Calculated properties

When unstrained Fe0.5Ni0.5 (alloy, Fm-3m) is measured, the saturation moment per atom is 1.56 μB (single crystal, 300 K, disordered, volume magnetization). With GGA-PBE, we obtain for L10 FeNi (under uniaxial strain of -0.75% in the [001] direction) a magnetic moment per atom of 1.64 μB per atom. With PBE0@PBE, we obtain for CO$_2$ (carbon dioxide) in No. 152 (pressure: 4 GPa) a calculated direct band gap of 9.671 eV. Calculations on GeN$_4$Si$_2$ in No. 11 with r²SCAN yield a hole effective mass (harmonic mean over directions) of 1.127 m0. Measurements on GeTe4Zr (Cmc21) find a volume of 29.04 Å³/atom (150 K, diffraction). With PBE+D3(BJ), we obtain for GeTe$_4$Zr in No. 36 a volume of 28.1 Å3/atom. Calculations on FeGaMo in No. 107 (under uniaxial strain of +3.6% in the [001] direction) with AM05 (remark: doubtful) yield a volume of 12.9 Å3/atom. With GGA-PBEsol, we obtain for an isolated sheet of Pt$_3$S$_2$Se$_3$Te an E$_{vac}$ − E$_{CBM}$ of 4.31 eV. Calculations on Ba$_2$CuO$_6$Sb$_2$ in No. 139 with GGA-PBE yield a volume of 16.7 Å3/atom. Calculations on CGe$_2$Si$_3$ in No. 156 (-1.5% (10-10) biaxial strain) with GGA-PBEsol yield a lattice parameter c of 8.943 Å, a density ρ of 3.934 g cm⁻³, an average nearest-neighbour interatomic distance of 2.131 Å, a minimum first-shell distance around Ge of 2.288 Å, a longest Ge bond length in the first coordination shell of 2.349 Å and a strain component in the direction normal to (10-10) of 1.179 %. Calculations on ordered Cd$_{0.5}$Zn$_{0.5}$S in No. 156 (+1.2% (10-10) biaxial strain) with mBJ yield a hole effective mass (harmonic mean over directions) of 0.849 m0. Calculations on HfO$_6$Sr$_2$Zr in No. 87 (+3% (110) biaxial strain) with GGA-PBEsol yield a total energy per atom referenced to zero strain of 26.70 meV/atom and a mean biaxial stress (tension positive) of 10.12 GPa. With GGA-PBE, we obtain for CoHfNiSi$_2$ in No. 119 a magnetic moment per atom of 0.13 μB per atom. With WC, we obtain for an isolated sheet of SnO (tin(II) oxide) (isotropic in-plane strain of +1.6%) a calculated E$_{gap}$ of 2.50 eV. Calculations on Ba2SrPBi in P4/mmm with DFT-LDA yield a formation energy of -0.99 eV atom⁻¹. With GGA-PBEsol, we obtain for AsNbPTa in No. 25 (under uniaxial strain of -0.8% in the [010] direction) a total energy per atom referenced to zero strain of 0.731 meV/atom and a σ (uniaxial, tension positive) of -1.706 GPa. With GGA-PBEsol, we obtain for ordered Hg$_{0.5}$Cd$_{0.5}$O in No. 160 (same cell size and shape as HgZnO$_2$) (remark: without LO-TO splitting) an ω$_{max}$(Γ) of 647 cm^-1. Calculations on BiGeSbSe$_4$ in No. 119 with MACE-MPA-0 (machine-learned potential) yield a volume of 27.6 Å3/atom. Calculations on Mg2CdZnO4 in P3m1 (P3m1 order with 40% unlike pairs) with HSE yield a calculated E$_{gap}$ of 2.43 eV. Calculations on Ge$_3$O$_8$Ti in No. 12 (+1% (010) biaxial strain) with r²SCAN+rVV10 yield a hole effective mass (harmonic mean over directions) of 1.485 m0. With r²SCAN, we obtain for Cd$_2$MgTe$_4$Zn in No. 6 (pressure: 4.5 GPa) an electron band mass of 0.14 m0. Calculations on Mo3VS8 in P-6m2 (-4.5% biaxial strain in the (0001) plane, other dimensions held) with PBE+D3(BJ) yield an average nearest-neighbour interatomic distance of 2.353 Å, a minimum first-shell distance around V of 2.303 Å and a longest V bond length in the first coordination shell of 2.303 Å. Calculations on Al4TeSe2S in P3 with PET-OMat-S+D3(BJ) (machine-learned potential) yield a volume of 25.2 Å3/atom. Calculations on OSnTi in No. 156 with GGA-PBE yield a volume of 20.5 Å3/atom. With r²SCAN, we obtain for GeSiO4 in Cc (+1% biaxial strain in the (100) plane) an electron band mass of 0.52 m0. Calculations on As$_2$NiV in No. 31 (under uniaxial strain of +0.8% in the [100] direction) with CHGNet 0.3.0 (machine-learned potential) (remark: doubtful: it relaxed to a cell whose proportions differ from the given one's by over 8%) yield a volume of 15.1 Å3/atom. With DFT-LDA, we obtain for BaHI (barium hydride iodide) in No. 129 (sheared by +1.12% between the [100] and [001] axes) a calculated E$_{gap}$ of 2.21 eV. With GFN1-xTB (tight binding), we obtain for AlB$_7$N$_6$P$_2$ in No. 6 a lowest zone-centre optic mode frequency (negative when imaginary) of -39.43 cm^-1. Calculations on CoRu in No. 8 (under uniaxial strain of -1.5% in the [001] direction) with GGA-PBEsol yield a longest Co bond length in the first coordination shell of 2.585 Å and an average lateral strain of 0.371 %. Calculations on S (elemental sulfur) in No. 152 (+0.75% (0001) biaxial strain) with PET-OMAD-S+D3(BJ) (machine-learned potential) (remark: doubtful: it relaxed to a cell whose proportions differ from the given one's by over 8%) yield a total energy per atom referenced to zero strain of 0.244 meV/atom and a mean biaxial stress (tension positive) of 0.255 GPa. Calculations on ordered Sn$_{0.5}$Ge$_{0.5}$O$_2$ in No. 109 (-1.5% (001) biaxial strain) with revPBE+D3 yield an electron band mass of 0.15 m0. Calculations on Ge$_3$Ni$_2$Ru$_2$Si in No. 6 with GGA-PBE (remark: doubtful) yield an electronic density of states near the Fermi level (within about 0.2 eV) of 0.240 states/eV per atom. Calculations on NaLiO2 in P3m1 with r²SCAN yield a hole effective mass (harmonic mean over directions) of 2.485 m0. Calculations on InVO4 in Cmmm with vdW-DF-C09 yield a formation energy of -2.10 eV atom⁻¹.